DFT results

| Compound | Symmetry | Case | observed | Method | Remark | Result |
|---|---|---|---|---|---|---|
| tetragonal hafnium dihydride | - | - | - | PBEsol | - | elastic stiffness c13 127.6 GPa; elastic stiffness c33 181.1 GPa; elastic stiffness c44 41.58 GPa; ν (Hill average) 0.397; longitudinal wave velocity of the polycrystalline aggregate 4.150 km s⁻¹; transverse sound velocity vt of the polycrystalline aggregate 1.714 km s⁻¹ |
| ZrHf3C4 | Pm-3m, #221 | - | - | PET-OMAD-S (machine-learned potential) | - | compression modulus 223 GPa |
| Ga2AlBN4 | P-42m | +0.75% biaxial strain in the (001) plane | - | r2SCANh | - | theoretical Eg (direct) 4.106 eV |
| TiCd | P4/nmm | +3% biaxial strain in the (001) plane, other dimensions held | - | PBEsol | - | average distance from each atom to its closest neighbor 2.894 Å; distance from cadmium to the closest atom in its first coordination shell 2.950 Å; longest Cd–X distance (X = first-shell neighbor) 3.160 Å |
| SnSi5 | I-4m2, #119 | - | - | PET-OMAD-S (machine-learned potential) | - | elastic stiffness c44 45.69 GPa; ν (Hill average) 0.288; Vickers hardness predicted by an empirical model 5.711 GPa; longitudinal wave velocity of the polycrystalline aggregate 6.253 km s⁻¹; transverse sound velocity vt of the polycrystalline aggregate 3.414 km s⁻¹; Debye temperature from elastic constants 403.9 K |
| BaF2 (barium fluoride) | Fm-3m, #225 | with the lattice vectors of PbF2 | - | RPBE | doubtful | harmonic mean of the directional hole effective masses 3.617 m0 |
| Zn5Ca | P6/mmm, #191 | - | formation enthalpy = -138.1 kJ/mol (ξ) | PBEsol | - | formation enthalpy -0.23 eV/atom |
| rock-salt ScN | Fm-3m | -2.4% biaxial strain in the (001) plane | - | r2SCAN | - | strain energy Es 21.06 meV atom⁻¹; average in-plane stress (σxx + σyy)/2 (tensile > 0) -13.10 GPa |
| rock-salt CaSe | Fm-3m | - | bulk modulus = 52 GPa (298 K, isothermal) | PBEsol | - | compression modulus 52 GPa |
| B2AsSb | R3m, #160 | +1.5% strain along [0001], no Poisson relaxation | - | PBEsol | - | theoretical Eg (direct) 1.450 eV |
| α-aluminum hydride | - | ε_biax = +1% in the (10-10) plane | - | PBEsol | - | polycrystalline shear modulus in the Voigt-Reuss-Hill approximation 47.85 GPa; VRH Young's modulus 100.1 GPa; strain energy Es 0.080 meV atom⁻¹; average in-plane stress (σxx + σyy)/2 (tensile > 0) 1.233 GPa; ν (Hill average) 0.046 |
| BeMgSe2 | P3m1, #156 | - | - | PBEsol | - | formation enthalpy -0.91 eV/atom |
| AuCuPd2 | P3m1, #156 | - | - | LDA | - | theoretical bandgap energy 0.00 eV |
| Cu2BaSe2 | I4/mmm, #139 | ε_biax = -0.5% in the (001) plane | unstrained Cu2BaSe2 (I4/mmm): volume = 21.52 Å³/atom (diffraction) | r2SCAN | - | mean atomic volume 21.4 Å³/atom |
| Ca2PI | R-3m | -2.4% biaxial strain in the (11-20) plane, other dimensions held | - | HSE06@PBE | - | theoretical Eg (direct) 2.586 eV |
| AlB2-type zirconium diboride | - | - | - | PBE | - | density of states N(E) averaged over approximately EF ± 0.4 eV 0.102 states/eV per atom |
| pyrite-type rhodium diselenide | Pa-3, #205 | - | - | PBEsol | doubtful | average distance from each atom to its closest neighbor 2.485 Å |
| ZnMgO2 | P-6m2, #187 | ε_biax = -3% in the (0001) plane | ZnMgO2 (alloy, P63mc): band gap = 4.5 eV (film) | PBEsol+U | - | theoretical bandgap energy 2.46 eV |
| rock-salt ZnTe | Fm-3m | - | ZnTe (F-43m): density = 5.54 g/cm³ (286 K) | PBEsol | - | density 7.108 g/cc; average distance from each atom to its closest neighbor 2.825 Å; lattice parameter a 5.650 Å; min. NN distance for Zn 2.825 Å |
| B1 calcium sulfide | - | ε_biax = +1.6% in the (111) plane | unstrained CaS (Fm-3m): a = 5.697 Å; unstrained CaS (oldhamite, cubic, Fm-3m): density = 2.58 g/cm³ | PBEsol | - | lattice parameter a 5.679 Å; density 2.617 g/cc; average distance from each atom to its closest neighbor 2.840 Å; distance from calcium to the closest atom in its first coordination shell 2.840 Å; longest Ca–X distance (X = first-shell neighbor) 2.840 Å; lattice strain perpendicular to the (111) planes -1.192 % |
| Al5NbTaTi | P4/mmm, #123 | - | - | LDA | doubtful: it includes the strain energy of another functional's geometry | formation enthalpy -0.34 eV/atom |
| Al (aluminum) | - | ε_biax = -1.5% in the (001) plane | unstrained Al (Fm-3m): plasma energy = 15.2 eV (from fit of measured dielectric function to free-electron model, optical), plasma energy = 14.9 eV, plasma energy = 12.5 eV (by fitting optical data), product of resistivity and mean free path = 7.6 10⁻¹⁶ Ω m² (single crystal, by Fuchs' model, residual resistivity against thickness) | r2SCAN | - | density of states N(E) averaged over approximately EF ± 0.2 eV 0.339 states/eV per atom; mean Fermi velocity ⟨vF⟩ 15.60 10⁵ m/s; Drude ħω_p (rms average over x, y and z) 12.39 eV; Drude ħω_p (ab-plane component) 12.31 eV; free-carrier plasma energy in the c direction 12.55 eV; orientationally averaged ρλ figure of merit 5.377 10⁻¹⁶ Ω m² |
| MoSi2C3 | P3m1 | - | - | PBEsol | - | compression modulus 225 GPa |
| NaHF2 (sodium bifluoride) | I4/mcm, #140 | - | NaHF2 (R-3m): highest zone-centre phonon = 1500 cm⁻¹ (A2u, HF2 asymmetric stretch, broad band, vibrational and neutron spectroscopy) | PBEsol | without LO-TO splitting | highest Γ-point phonon frequency 1791 cm-1 |
| ZnBeS2 | P3m1, #156 | +3% equibiaxial strain in (0001), other strain components zero | - | PBEsol | - | theoretical Eg (direct) 3.002 eV |
| fcc calcium | - | - | linear thermal expansion coefficient = 22.4 10⁻⁶/K (300 K), Grüneisen parameter = 1.14 (fcc) | PBE | doubtful | directionally averaged linear coefficient of thermal expansion (CTE) at 300 K 21.10 ppm/K; thermodynamic Grüneisen parameter γth at 300 K 1.118 |
| Os | P63/mmc | +2.25% shear strain between [0001] and [1-100] | - | PBEsol | - | average distance from each atom to its closest neighbor 2.641 Å; distance from osmium to the closest atom in its first coordination shell 2.641 Å; longest Os–X distance (X = first-shell neighbor) 2.728 Å |
| stishovite (silica) | P42/mnm, #136 | - | optical gap = 8.75 eV (single crystal, 290 K, optical absorption threshold) | PBEsol | - | theoretical bandgap energy 5.37 eV |
| rock-salt lithium bromide | Fm-3m, #225 | - | volume = 20.81 Å³/atom (diffraction) | PBE | - | mean atomic volume 20.9 Å³/atom |
| SnAgAu2 | P-6m2, #187 | - | - | MS2 | doubtful: it includes the strain energy of another functional's geometry | formation enthalpy 0.00 eV/atom |
| HgMgS2 | P-4m2, #115 | - | - | PBEsol | - | lattice parameter a 4.112 Å; unit-cell edge length c 5.652 Å; density 5.022 g/cc; average distance from each atom to its closest neighbor 2.472 Å; distance from sulfur to the closest atom in its first coordination shell 2.447 Å; longest S–X distance (X = first-shell neighbor) 2.544 Å |
| hexagonal diamond silicon | - | - | Si (Fd-3m): volume = 20.02 Å³/atom (298 K, diffraction) | r2SCAN | - | mean atomic volume 20.2 Å³/atom |